Calculated properties

Co$_5$Ni (space group P2/m, #10), biaxially strained by -1.5% in the (001) plane by EAM (force field) -> mean atomic volume 11 Å3/atom
tungsten mononitride (space group P6$_3$/mmc, #194) by vdW-DF-cx -> mean atomic volume 10 Å3/atom; vs lab value: WN (P-6m2): volume 10.23 Å³/atom (diffraction)
Pb$_2$HfZrO$_6$ (space group P4/mmm, #123), external pressure of 6 GPa by PBEsol -> mean atomic volume 14 Å3/atom
CoNiAl$_2$ (space group Fm$\bar{3}$m, #225) by r2SCAN -> mean atomic volume 12 Å3/atom